With r2SCAN meta-GGA, we obtain for SrPdCu4 (F-43m) a density of 8.065 g/cc, a nearest-neighbor distance averaged over all atoms of 2.662 angstrom, a cell length a of 7.173 angstrom and a ⟨d_NN⟩ (Cu site, 6-fold coordination) of 2.536 angstrom. Calculations on BaIn2Ga2 (I4/mmm) (at a pressure of 4 GPa) with HSEsol+SOC yield an atomic volume of 23.3 Å³ per atom. Calculations on ZrPt2Se6 (P-3m1) (at a pressure of 8 GPa) with r2SCAN+D3(BJ) yield a cell length a of 3.669 angstrom, a lattice parameter c of 15.19 angstrom, a density of 8.956 g/cc, a nearest-neighbor distance averaged over all atoms of 2.535 angstrom and a ⟨d_NN⟩ (Zr site, 6-fold coordination) of 2.651 angstrom. With r2SCAN+rVV10, we obtain for Zr4FePd (P4/mmm) a magnetic moment per atom of 0.20 Bohr magnetons per atom. With GGA-PBEsol, we obtain for CaZnIn5 (P4/mmm) a resistivity ρ at 300 K of 13.8 μΩ cm. Calculations on TiRh2Zn (Pmmm) with r2SCAN+SOC yield an atomic volume of 13.9 Å³ per atom. Calculations on VPtSi (P6_3/mmc) with r2SCAN meta-GGA yield a density of electronic states g(E) within roughly 0.2 eV on either side of the Fermi level of 0.491 states/eV per atom, a spin polarisation near the Fermi level of 34.87 % and a largest on-site spin moment of 2.197 Bohr magnetons. With r2SCAN meta-GGA, we obtain for Ti2AlN (P6_3/mmc) a cell length a of 2.978 angstrom, a lattice parameter c of 13.61 angstrom, a density of 4.345 g/cc, a nearest-neighbor distance averaged over all atoms of 2.263 angstrom, a minimum distance from Al to its nearest neighbors of 2.821 angstrom and a longest Al–X distance (X = first-shell neighbor) of 2.978 angstrom. When Ti2AlN (P63/mmc) is measured, a = 2.987 Å (powder, X-ray diffraction) and the density is 4.31 g/cm³ (ceramic). With GGA-PBEsol, we obtain for Sr2PtCo3 (R-3m) an E_form of 0.04 eV/atom. Calculations on GeZr2C3 (P3m1) with MACE-MPA-0 (machine-learned potential) yield an E_form of 0.06 eV/atom. With HSE06 hybrid DFT, we obtain for InGa6As5Sb2 (Imm2) (at a pressure of 3 GPa) a computed band gap of 0.82 eV. With SevenNet-0 (machine-learned potential), we obtain for AgZnVO4 (I-4) (+1.6% biaxial (100) strain at constant perpendicular cell length) a wavenumber of the lowest-lying optical phonon at the Brillouin zone centre (negative if imaginary) of 49.01 cm⁻¹. With GGA-PBEsol, we obtain for galena (lead sulfide) (Fm-3m) (ε_biax = -2% in the (111) plane) an elastic strain energy of 5.174 meV/atom and an average in-plane stress (tensile positive) of -1.618 GPa. Calculations on TiVI6 (P-31m) (same cell size and shape as ZrVI6) with DFT-LDA yield a magnetic moment per atom of 0.34 Bohr magnetons per atom. Calculations on SnPbBe2SeTe3 (Pm) with BEEF-vdW (remark: doubtful: the gap is so narrow that the bands may be inverted) yield an electron effective mass of 0.26 m_0. With r2SCAN meta-GGA, we obtain for ordered Mg0.4Zn0.6S (I4/mmm) an E_form of -1.08 eV/atom. Calculations on Sc4In2AsTe (Cmmm) with PET-OMat-S (machine-learned potential) yield a Hill shear modulus of 13.31 GPa, a Young's modulus (Voigt–Reuss–Hill average) of 37.06 GPa, a Hill-averaged Poisson ratio of 0.392, a polycrystalline longitudinal elastic wave velocity v_l of 3.795 km/s, an isotropic aggregate V_S of 1.599 km/s and a θ_D from the mean sound velocity of 185.6 K. Calculations on ordered Cs0.5Rb1.5S (P-4m2) with HSE06 hybrid DFT yield an electron effective mass of 0.36 m_0. With r2SCAN meta-GGA, we obtain for Au3VSe4 (P-43m) (remark: without LO-TO splitting) a highest Γ-point phonon frequency of 284 cm⁻¹. Calculations on Ga3AlP3Sb (Amm2) with GGA-PBEsol yield an atomic volume of 22.2 Å³ per atom. With r2SCAN meta-GGA, we obtain for MgAlGaSnAs4 (I-4) (at a pressure of 1 GPa) a computed band gap of 1.32 eV. Calculations on AsF3 (Pna21) (at 1.5 GPa) with PBEsol+D3 yield a computed smallest valence-to-conduction band gap at the same k-point of 4.601 eV. Calculations on VTaGe4 (C2/m) (at a pressure of 5 GPa) with r2SCAN+SOC yield an atomic volume of 14.9 Å³ per atom. With r2SCAN meta-GGA, we obtain for RbK4AuAs2 (R-3m) an electron effective mass of 0.25 m_0.